Al3P2As (I-4m2) by MACE-MPA-0+D3(BJ) (machine-learned potential) -> bulk modulus 99 GPa
YAl4BN6 (P3m1) by HSE06@PBE -> theoretical smallest direct gap 3.350 eV
ordered K0.5Na0.5HTe (Pm), +1.2% uniaxial strain along [010] by WC -> hole mass (harmonic mean over directions) 0.519 m_e, energy relative to the unstrained cell 0.131 meV/atom, uniaxial stress, positive in tension 0.148 GPa
GeReSe4 (P3m1), at 0.5 GPa by LDA -> theoretical band gap 0.00 eV
AuCu3-type Pd3Sc by PET-OMat-S (machine-learned potential) (remark: without LO-TO splitting) -> highest zone-center phonon 196 cm-1
L10 CoPt (P4/mmm), spins alternating (110) planes by r2SCAN -> density of states within about 0.4 eV of the Fermi level 1.988 states/eV per atom, largest spin moment on one atom 1.880 μB [experiment: CoPt (P4/mmm): ordered moment = 1.7 μB (for Co, on a powder)]
ordered W0.5Mo0.5SeTe (P3m1) by MACE-MPA-0+D3(BJ) (machine-learned potential) -> volume 22.3 Å³/atom
GaInO3 (Cm), +2% uniaxial strain along [001] by PBEsol (remark: doubtful) -> hole mass (harmonic mean over directions) 1.775 m_e
AuK2P (Cmcm) by PET-OMAD-S (machine-learned potential) -> volume 27.2 Å³/atom [experiment: volume = 27.90 Å³/atom (diffraction)]
MoZrHf2O8 (Amm2) by PBE -> hole mass (harmonic mean over directions) 1.724 m_e
ZrY2Ba (P-6m2), -0.5% uniaxial strain along [1-100] by PBEsol -> mean transverse strain 0.144 %
Ti2TaMoSi4 (Pmm2) by r2SCAN -> volume 15.0 Å³/atom
B3 aluminium arsenide, +2.25% biaxial strain in the (001) plane, other dimensions held by PBEsol (remark: without LO-TO splitting) -> highest zone-center phonon 336 cm-1 [experiment: unstrained AlAs (zinc blende, F-43m): highest zone-centre phonon = 363 cm⁻¹ (Raman)]
ordered Sn0.5Ge0.5Se0.75Te0.25 (Pm) by PBE+rVV10L -> theoretical smallest direct gap 0.509 eV
ordered Ca0.5Sr0.5SnO3 (P4/mmm) by PBEsol -> electron effective mass 0.21 m_e
NbRuO4 (Cmmm), +2% biaxial strain in the (001) plane by PW91 -> density of states within about 0.2 eV of the Fermi level 0.549 states/eV per atom, spin polarisation near the Fermi level -39.87 %, largest spin moment on one atom 0.681 μB
Mn3Fe5 (Im-3m) by PBEsol -> density of states within about 0.2 eV of the Fermi level 1.222 states/eV per atom, spin polarisation near the Fermi level 52.77 %, largest spin moment on one atom 2.109 μB
PdAuAgIn (R-3m) by PBEsol (remark: doubtful: it includes the strain energy of another functional's geometry) -> formation energy -0.22 eV/atom
PdFe (P-3m1) by LDA -> density of states within about 0.2 eV of the Fermi level 1.086 states/eV per atom, mean Fermi velocity 2.788 10⁵ m/s, spin polarisation near the Fermi level -66.95 %, largest spin moment on one atom 2.708 μB [experiment: PdFe (CuAu type, P4/mmm): ordered moment = 2.9 μB (for Fe, ordered state)]
GaAl5N6 (R3) by HSE06 -> theoretical smallest direct gap 5.116 eV
Cs2CuF6 (Fm-3m), -3% uniaxial strain along [111] by vdW-DF-cx (remark: doubtful) -> volume 18.1 Å³/atom [experiment: unstrained Cs2CuF6 (Fm-3m): volume = 19.41 Å³/atom (diffraction)]
ordered Ge0.125Si0.875 (Amm2), +1% uniaxial strain along [001], other dimensions held by Tersoff (force field) -> energy relative to the unstrained cell 0.873 meV/atom, uniaxial stress, positive in tension 1.388 GPa
GeCuPF (P4/mmm) by r2SCAN -> density 5.285 g/cm³, mean distance to the nearest neighbour 2.220 Å, lattice constant a 3.629 Å, lattice constant c 4.441 Å, mean distance from the Ge site to its 2 nearest neighbours 2.220 Å
GeHf2O6 (C2) by PBE -> formation energy -2.73 eV/atom
ordered Hf0.25Zr0.5Ti0.25O2 (Pmm2), at 12 GPa by LDA -> volume 9.8 Å³/atom
Sn4PbSe5 (I4/mmm) by PBEsol (remark: without LO-TO splitting) -> highest zone-center phonon 143 cm-1
double perovskite barium magnesium tungstate (Fm-3m), -3% uniaxial strain along [001] by PBE -> density 7.114 g/cm³, mean distance to the nearest neighbour 2.137 Å, shortest distance from O to its first shell of neighbours 1.929 Å, longest distance from O to its first shell of neighbours 2.173 Å, mean transverse strain 0.984 %
Sn2Ag3Li3 (Pmm2), -1.5% biaxial strain in the (001) plane by PBE -> volume 18.1 Å³/atom
HfTe2 (hafnium(IV) telluride) (P-3m1) by LDA (remark: without LO-TO splitting) -> highest zone-center phonon 185 cm-1
ordered TiSe1.5S0.5, free-standing 2D crystal, +4.5% biaxial strain in its plane by PBE+rVV10L -> ionization potential 6.30 eV
ordered Zr0.5Ti1.5VN3 (Pmm2), +1.6% biaxial strain in the (001) plane, other dimensions held by GFN1-xTB (tight binding) -> energy relative to the unstrained cell 9.040 meV/atom, mean in-plane stress, positive in tension 8.688 GPa
PtMn3N (P-4m2), -3.6% biaxial strain in the (001) plane by PBEsol -> lattice constant a 3.712 Å, lattice constant c 3.909 Å, density 11.53 g/cm³, mean distance to the nearest neighbour 2.027 Å, shortest distance from N to its first shell of neighbours 1.861 Å, longest distance from N to its first shell of neighbours 1.955 Å